Calculated properties

AM05 run on rhombohedral CrZnSn2O6 (R3, no. 146) finished: total magnetic moment per atom = 0.34 μ_B/atom
PBEsol+U run on Mg2TiO4 (C2/m), on the lattice of Mg2ZrO4 finished: calculated minimum direct band gap = 2.943 eV
MACE-MPA-0 (machine-learned potential) run on rhombohedral CrMo3Ru2 (R-3m, no. 166) finished: bulk modulus = 267 GPa
optPBE-vdW run on orthorhombic WMoIrPt (Pmmm, no. 47) finished: V/N = 15.4 Å3/atom
r2SCAN meta-GGA run on tetragonal LaTiO (P4/nmm, no. 129) finished: ρ = 6.260 g/cm3, mean NN distance = 2.223 Å, cell parameter a = 3.634 Å, unit-cell parameter c = 8.145 Å, mean distance d_avg of the 5 nearest atoms from the La site = 2.595 Å
r2SCAN meta-GGA run on low quartz (silica) finished: V/N = 12.7 Å3/atom; vs expt.: volume = 12.56 Å³/atom (diffraction)
r2SCAN+D3(BJ)-ATM run on tetragonal VPt3Zn2 (P4/mmm, no. 123) finished: N(E) within ~0.2 eV of E_F = 0.498 states/eV per atom
HSE06 hybrid DFT run on zinc-blende magnesium telluride, on the lattice of MnTe (remark: without LO-TO splitting) finished: highest optical phonon frequency at Γ = 245 cm-1; vs expt.: unstrained MgTe (phase not stated): zone-centre TO phonon = 235 cm⁻¹ (300 K, Raman spectroscopy)
DFT (PBEsol) run on monoclinic GaNbO4 (gallium niobate) (C2/m, no. 12), +1.5% biaxial strain in the (001) plane, other dimensions held finished: strain energy E_s = 7.094 meV/atom, average in-plane stress (σ_xx + σ_yy)/2 (tensile > 0) = 5.853 GPa
PET-OMAD-S (machine-learned potential) run on CaCuPtSi2 (I-4m2), +2.4% biaxial strain in the (001) plane, other dimensions held finished: lowest optical phonon frequency at Γ (imaginary shown as negative) = 74.65 cm-1
HSE06 hybrid DFT run on BaAuIn3 (I4mm) (remark: without LO-TO splitting) finished: highest optical phonon frequency at Γ = 147 cm-1
MS1 run on tetragonal ZrPbO4 (I41md, no. 109) finished: formation energy from the elements = -2.16 eV atom⁻¹